| Crystal | Symmetry | System | Functional | Remark | Result | experiment |
|---|---|---|---|---|---|---|
| elpasolite Cs₂NaYBr₆ | - | - | DFT-PBEsol | - | lattice constant a 11.22 Å; density 4.029 g/cm³; mean distance to the nearest neighbour 3.006 Å; shortest distance from Cs to its first shell of neighbours 3.968 Å; longest distance from Cs to its first shell of neighbours 3.968 Å | a = 11.3 Å; Cs2NaYBr6 (Fm-3m): density = 3.9 g/cm³ (Ce-doped) |
| Ge6Se5Te | C2/m | +1% uniaxial strain along [010] | DFT-r2SCAN | - | lattice constant a 17.63 Å; lattice constant b 4.022 Å; lattice constant c 8.236 Å; density 5.588 g/cm³; mean distance to the nearest neighbour 2.687 Å; shortest distance from Ge to its first shell of neighbours 2.627 Å | - |
| Mo₃InO₉ | P6mm | +1.2% [0001] uniaxial strain | DFT-r2SCAN | - | lattice constant a 7.269 Å; lattice constant c 4.099 Å; density 4.839 g/cm³; mean distance to the nearest neighbour 1.885 Å; shortest distance from Mo to its first shell of neighbours 1.709 Å; longest distance from Mo to its first shell of neighbours 1.925 Å | - |
| CoV | Pm-3m | - | DFT-PBEsol | - | lattice constant a 2.857 Å; density 7.827 g/cm³; mean distance to the nearest neighbour 2.474 Å; shortest distance from V to its first shell of neighbours 2.474 Å; longest distance from V to its first shell of neighbours 2.474 Å | - |
| LuSeO₃F | P-1 | - | DFT-r2SCAN | - | lattice constant a 4.291 Å; lattice constant b 6.447 Å; lattice constant c 6.831 Å; density 5.715 g/cm³; mean distance to the nearest neighbour 1.853 Å; shortest distance from O to its first shell of neighbours 1.676 Å | a = 6.449, b = 6.844, c = 4.28 Å (on the paper's own axes) |
| Ru₂NiRhAl₂ | P4mm | under 5 GPa pressure | DFT-r2SCAN | - | lattice constant a 2.869 Å; lattice constant c 18.46 Å; density 9.128 g/cm³; mean distance to the nearest neighbour 2.511 Å; mean distance from the Rh site to its first shell of neighbours 2.726 Å | - |
| Sc₃P₂Bi | P6₃/mmc | - | DFT-r2SCAN | - | lattice constant a 3.829 Å; lattice constant c 20.09 Å; density 5.285 g/cm³; mean distance to the nearest neighbour 2.698 Å; shortest distance from Sc to its first shell of neighbours 2.612 Å; longest distance from Sc to its first shell of neighbours 2.690 Å | - |
| ScPt₅In₂ | I4/mmm | biaxially strained by +0.75% in the (001) plane | DFT-r2SCAN | - | lattice constant a 4.169 Å; lattice constant c 15.49 Å; density 15.41 g/cm³; mean distance to the nearest neighbour 2.813 Å; shortest distance from In to its first shell of neighbours 2.802 Å; longest distance from In to its first shell of neighbours 2.951 Å | - |
| Si₃GeSn₂ | P3m1 | biaxially strained by -3% in the (0001) plane | DFT-r2SCAN | - | lattice constant a 3.978 Å; lattice constant c 20.88 Å; density 4.577 g/cm³; mean distance to the nearest neighbour 2.443 Å; shortest distance from Sn to its first shell of neighbours 2.507 Å; longest distance from Sn to its first shell of neighbours 2.814 Å | - |
| MnP-type VS | - | - | DFT-r2SCAN | - | lattice constant a 5.846 Å; lattice constant b 3.209 Å; lattice constant c 5.764 Å; density 5.099 g/cm³; mean distance to the nearest neighbour 2.323 Å; shortest distance from S to its first shell of neighbours 2.323 Å | a = 5.854, b = 3.31, c = 5.825 Å (diffraction, on the paper's own axes); VS (hexagonal, P63/mmc): density = 4.89 g/cm³ (theoretical density) |
| TiPt₂Se₃Te₃ | P31m | - | r2SCAN+D3(BJ) | - | lattice constant a 6.545 Å; lattice constant c 6.006 Å; density 7.883 g/cm³; mean distance to the nearest neighbour 2.564 Å; shortest distance from Te to its first shell of neighbours 2.650 Å; longest distance from Te to its first shell of neighbours 2.836 Å | - |
| PuTl₃ | Pm-3m | - | DFT-PBEsol | - | lattice constant a 4.685 Å; density 13.84 g/cm³; mean distance to the nearest neighbour 3.313 Å | PuTl3 (disordered Mg type, P63/mmc): density = 12.4 g/cm³ (from X-ray cell) |
| C₄H₁₆Cl₆N₂Pt | Immm | under 4 GPa pressure | HSE06+D3 | - | lattice constant a 6.642 Å; lattice constant b 10.02 Å; lattice constant c 9.327 Å; density 2.676 g/cm³; mean distance to the nearest neighbour 1.366 Å; shortest distance from C to its first shell of neighbours 1.083 Å | - |
| VNi₂Te₆ | C2/m | under 1.5 GPa pressure | rVV10 | - | lattice constant a 12.32 Å; lattice constant b 3.762 Å; lattice constant c 10.73 Å; density 6.853 g/cm³; mean distance to the nearest neighbour 2.614 Å; shortest distance from Te to its first shell of neighbours 2.576 Å | - |
| In₃Sb₂As | I4/mmm | +0.8% [110] uniaxial strain | DFT-r2SCAN | - | lattice constant a 4.236 Å; lattice constant c 17.86 Å; density 6.868 g/cm³; mean distance to the nearest neighbour 2.899 Å; shortest distance from In to its first shell of neighbours 2.812 Å; longest distance from In to its first shell of neighbours 3.125 Å | - |
| W₂Co₃Ag₃ | Amm2 | - | DFT-r2SCAN | - | lattice constant a 4.311 Å; lattice constant b 5.344 Å; lattice constant c 10.04 Å; density 12.46 g/cm³; mean distance to the nearest neighbour 2.466 Å; shortest distance from Co to its first shell of neighbours 2.284 Å | - |
| Tl₂TaSCl₅ | I4mm | - | DFT-HSE06 | - | lattice constant a 6.928 Å; lattice constant c 10.76 Å; density 5.140 g/cm³; mean distance to the nearest neighbour 2.611 Å | - |
| Nb₅Ru | P4/mmm | - | DFT-r2SCAN | - | lattice constant a 3.240 Å; lattice constant c 9.816 Å; density 9.114 g/cm³; mean distance to the nearest neighbour 2.804 Å | - |
| Rh₂Pd₂SbAs | P4mm | +2% [110] uniaxial strain | DFT-r2SCAN | - | lattice constant a 3.977 Å; lattice constant c 6.348 Å; density 10.18 g/cm³; mean distance to the nearest neighbour 2.476 Å; shortest distance from Pd to its first shell of neighbours 2.453 Å; longest distance from Pd to its first shell of neighbours 2.931 Å | - |
| C₄H₅N₃O₂ | P1 | - | r2SCAN+D3(BJ) | doubtful: two programs disagree under rVV10 | lattice constant a 3.916 Å | a = 3.898, b = 5.723, c = 6.267 Å (single crystal, 104.8 K, single-crystal X-ray diffraction, on the paper's own axes) |
| Li₂ZnBr₂I₂ | P1 | - | DFT-HSE06 | - | lattice constant a 5.961 Å; lattice constant b 6.063 Å; lattice constant c 7.401 Å; density 3.664 g/cm³; mean distance to the nearest neighbour 2.526 Å; shortest distance from Br to its first shell of neighbours 2.456 Å | - |
| MnIr₈ | I4/mmm | - | DFT-r2SCAN | - | lattice constant a 8.134 Å; lattice constant c 3.831 Å; density 20.87 g/cm³; mean distance to the nearest neighbour 2.701 Å | - |
| Y2SeO6 | I-42m | -1% biaxial strain in the (110) plane | DFT-r2SCAN | - | lattice constant a 4.028 Å; lattice constant c 14.79 Å; density 4.883 g/cm³; mean distance to the nearest neighbour 1.913 Å; shortest distance from Y to its first shell of neighbours 2.257 Å; longest distance from Y to its first shell of neighbours 2.289 Å | - |
| CO₂ | Pbcn | - | HSE06+D3 | - | lattice constant a 4.860 Å; lattice constant b 6.420 Å; lattice constant c 5.949 Å; density 1.575 g/cm³; mean distance to the nearest neighbour 1.162 Å; shortest distance from C to its first shell of neighbours 1.162 Å | CO2 (solid, Pa-3): density = 1.627 g/cm³ (143 K) |
| In₃Al₂P₂Sb₃ | R3m | +1.2% [1-100] uniaxial strain | DFT-r2SCAN | - | lattice constant a 4.381 Å; lattice constant c 53.05 Å; density 4.702 g/cm³; mean distance to the nearest neighbour 2.589 Å; shortest distance from Al to its first shell of neighbours 2.362 Å; longest distance from Al to its first shell of neighbours 2.679 Å | - |
| CH₂ClI | Pna2₁ | biaxially strained by +0.5% in the (001) plane | r2SCAN+D3(BJ) | - | lattice constant a 8.046 Å; lattice constant b 4.670 Å; lattice constant c 21.15 Å; density 2.949 g/cm³; mean distance to the nearest neighbour 1.435 Å; shortest distance from Cl to its first shell of neighbours 1.767 Å | CH2ClI (Pna21): a = 7.967, b = 4.87, c = 21.351 Å (180 K, diffraction, on the paper's own axes) |
| Fe3Ir | P4/mmm | - | DFT-PBEsol | - | lattice constant a 4.123 Å; lattice constant c 2.883 Å; density 12.19 g/cm³; mean distance to the nearest neighbour 2.516 Å; shortest distance from Fe to its first shell of neighbours 2.516 Å; longest distance from Fe to its first shell of neighbours 2.516 Å | - |
| ZrMn₂Zn₃ | P4/mmm | - | DFT-PBEsol | - | lattice constant a 3.049 Å; lattice constant c 9.464 Å; density 7.496 g/cm³; mean distance to the nearest neighbour 2.628 Å | - |
| MoSi2-type Ti₂Pd | - | +0.5% [001] uniaxial strain | DFT-r2SCAN | - | lattice constant a 3.098 Å; lattice constant c 9.996 Å; density 7.000 g/cm³; mean distance to the nearest neighbour 2.736 Å; shortest distance from Pd to its first shell of neighbours 2.736 Å; longest distance from Pd to its first shell of neighbours 2.736 Å | unstrained Ti2Pd (C11b, I4/mmm): a = 3.096, c = 10.104 Å |
| W₄Cr₉ | R-3m | biaxially strained by -1.6% in the (0001) plane | DFT-r2SCAN | - | lattice constant a 4.645 Å; lattice constant c 26.33 Å; density 12.18 g/cm³; mean distance to the nearest neighbour 2.430 Å; shortest distance from W to its first shell of neighbours 2.682 Å; longest distance from W to its first shell of neighbours 2.916 Å | - |
| TlNO2 | P3121 | -1.2% biaxial strain in the (0001) plane | DFT-HSE06 | - | lattice constant a 5.618 Å; lattice constant c 7.588 Å; density 6.014 g/cm³; mean distance to the nearest neighbour 1.657 Å; shortest distance from Tl to its first shell of neighbours 2.876 Å; longest distance from Tl to its first shell of neighbours 3.318 Å | unstrained TlNO2 (P3121): a = 5.549, c = 7.323 Å (neutron powder diffraction); unstrained TlNO2 (Pm-3m): density = 5.7 g/cm³ (298 K) |
| SnSSe | - | sheet | DFT-r2SCAN | - | lattice constant a 3.754 Å; mean distance to the nearest neighbour 2.632 Å; height between the outermost atoms 3.036 Å | - |